Simulation summary

chalcopyrite-type NaPN₂ was studied in PBE, where its density equals 3.08 g/cm³, its energy above competing phases equals -163 meV/atom and its cohesive energy equals 4.39 eV/atom.

ordered Cd₀.₅Zn₀.₅Cl₂ [P2₁/m, no. 11] was studied in r2SCAN+rVV10, where its volume equals 24.1 Å³/atom.

Within r2SCAN, CoCuAl2 [Fm-3m] is found to have a density of 6.02 g/cm³, a cohesive energy of 4.29 eV/atom and a states at Fermi level of 0.38 per eV per atom.

YVGe [P4/nmm, no. 129] was studied in r2SCAN, where its net magnetic moment equals 0.21 μB/atom.

CsAgH₂ [Immm, no. 71] was studied in r2SCAN, where its net magnetic moment equals 0.00 μB/atom.

Cs₄PdBr₂ [Cmmm, no. 65] was studied in r2SCAN+rVV10, where its formation energy equals -1.06 eV/atom.

Within HSE06, Ba₂PbWO₆ [I4/m, no. 87] is found to have a formation energy of -2.33 eV/atom.

palladium(II) fluoride [Cmmm, no. 65] was studied in r2SCAN, where its density equals 4.98 g/cm³ and its cohesive energy equals 3.27 eV/atom. In experiments on PdF2 (phase not stated), the density is 5.76 g/cm³ and the cohesive energy is 3.46 eV per atom (heats of formation).

BaMn₂GeAs [P4/mmm, no. 123] was studied in r2SCAN, where its formation energy equals -0.71 eV/atom.

Cs₂Co₂O₅ [C2/m, no. 12] was studied in r2SCAN+U, where its theoretical least direct gap equals 1.28 eV.

MgZrN2 [R-3m] was studied in PBE, where its density equals 5.13 g/cm³, its energy above competing phases equals 8 meV/atom and its cohesive energy equals 5.92 eV/atom.

YAlO3 [P63cm] was studied in r2SCAN, where its volume equals 11.7 Å³/atom. As measured, YAlO3 (P63/mmc) has a volume of 12.34 Å³/atom (diffraction).